Simulation summary

Calculations on Sc4AlGa3 [Cm] (at 20 GPa) with LDA yield a calculated band gap of 0.00 eV.
With HSE06, we obtain for CaMg2Te3 [#71] a calculated smallest direct gap of 2.415 eV.
With r2SCAN, we obtain for LaAuCu2 [R3m] a formation energy of -0.37 eV per atom.
With r2SCAN, we obtain for Na2GaAlO4 [#82] (remark: without LO-TO splitting) a highest zone-center phonon of 773 cm⁻¹.
With MACE-MPA-0 (machine-learned potential), we obtain for Ti2NiPdGa2 [#187] (under an applied pressure of 12 GPa) a volume of 13.6 Å³ per atom.
With HSEsol, we obtain for TaP2 [P6/mmm] a density of states within about 0.2 eV of the Fermi level of 0.483 states/eV per atom and a mean Fermi velocity of 7.963 10⁵ m/s.
With PET-OMat-S (machine-learned potential), we obtain for SrCa2O3 [#164] (under an applied pressure of 6 GPa) a volume of 14.5 Å³ per atom.
Calculations on TiGaAl [#129] with MACE-MPA-0 (machine-learned potential) yield a volume of 15.9 Å³ per atom.
With r2SCAN, we obtain for A15 trivanadium silicide [#223] (-3% [110] uniaxial strain, lateral dimensions fixed) a lowest optical phonon at the zone centre (negative if imaginary) of 113.6 cm⁻¹.
Calculations on LaScNi4In2 [#187] (using the LaYNi4In2 cell parameters) with r2SCAN yield a mean distance to the nearest neighbour of 2.657 Å and a mean distance from the Sc site to its 14 nearest neighbours of 2.987 Å.
Calculations on Ga4AlPAs4 [#160] ((0001) plane strained biaxially by -1.5%) with PET-OMat-S+D3(BJ) (machine-learned potential) yield a lowest optical phonon at the zone centre (negative if imaginary) of 41.49 cm⁻¹.
Calculations on Pt2Pd2Mg [#71] with PBEsol yield a formation energy of -0.36 eV per atom.
Calculations on In4GaP5 [I-4] with PET-MAD-S 1.6 (machine-learned potential) yield a lowest optical phonon at the zone centre (negative if imaginary) of 79.92 cm⁻¹.
Calculations on PtAl [#129] with optB86b-vdW (remark: doubtful: it includes the strain energy of another functional's geometry) yield an energy relative to the P213 structure of 86.22 meV/atom.
Calculations on MgCd3Hg2S6 [#156] with PET-OMAD-S (machine-learned potential) yield a shear modulus (Hill average) of 15.31 GPa, a Young's modulus (Hill average) of 42.28 GPa, an elastic constant C11 of 80.82 GPa, an elastic constant C12 of 52.71 GPa, an elastic constant C13 of 43.37 GPa and an elastic constant C33 of 90.19 GPa.
With PBEsol, we obtain for NiPtF6 [#148] ((10-10) plane strained biaxially by -0.75%) (remark: without LO-TO splitting) a highest zone-center phonon of 560 cm⁻¹.
With PBEsol, we obtain for La2Ni4ZnGe3 [#115] a bulk modulus of 123 GPa.
With PBEsol, we obtain for LaPtAs [I41md] a lowest optical phonon at the zone centre (negative if imaginary) of 39.08 cm⁻¹.
Calculations on CaAu3Si [I4mm] with HISS (remark: doubtful: it relaxed to a cell whose proportions differ from the given one's by over 8%) yield a density of states within about 0.2 eV of the Fermi level of 0.280 states/eV per atom.
Calculations on Au2In [#63] with vdW-DF3-opt1 yield a density of states within about 0.2 eV of the Fermi level of 0.341 states/eV per atom.
With PET-OMat-S (machine-learned potential), we obtain for Ir4Ni [R-3m] (-1% biaxial strain in the (0001) plane) a volume of 13.7 Å³ per atom.
Calculations on SrCu2Se2 [I4/mmm] with optPBE-vdW yield a volume of 20.8 Å³ per atom.
With HSE06, we obtain for ZrNbAs [#139] ((001) plane strained biaxially by -0.8%) a density of states within about 0.2 eV of the Fermi level of 0.485 states/eV per atom and a mean in-plane stress, positive in tension of -2.663 GPa.
Calculations on Sr2Ag2AsPO8 [#38] with HSE06 yield a calculated band gap of 3.37 eV.
Calculations on MoIrGeSi [#65] with HSE06 yield a calculated band gap of 0.00 eV.
Calculations on YScAu2Ga2 [#164] with PBEsol (remark: without LO-TO splitting) yield a highest zone-center phonon of 226 cm⁻¹.
Calculations on LiNbO3-type magnesium metasilicate with LDA yield a volume of 8.2 Å³ per atom. Experiment gives MgSiO3 (Pbca) a volume of 10.43 Å³/atom (diffraction).
With SevenNet-0 (machine-learned potential), we obtain for BaCaSbH [#187] a volume of 29.3 Å³ per atom.
With r2SCAN, we obtain for CsRbH4N2 [#6] ((001) plane strained biaxially by -3%) an energy relative to the unstrained cell of 2.575 meV/atom and a mean in-plane stress, positive in tension of -0.860 GPa.
With r2SCAN, we obtain for VPdSb [#216] (under an applied pressure of 2.5 GPa) a density of states within about 0.2 eV of the Fermi level of 0.740 states/eV per atom, a mean Fermi velocity of 2.156 10⁵ m/s, a spin polarisation near the Fermi level of 83.77 % and a largest spin moment on one atom of 2.208 μB.
Calculations on Ba2RuInO6 [#225] ((111) plane strained biaxially by +0.5%) with PBEsol+DMFT (remark: not the ground state) yield a largest lasting moment of a d shell in the paramagnet of 2.375 μB and a largest instantaneous moment of a d shell of 2.684 μB.
With r2SCAN, we obtain for BaNbNO2 [#99] a volume of 14.6 Å³ per atom.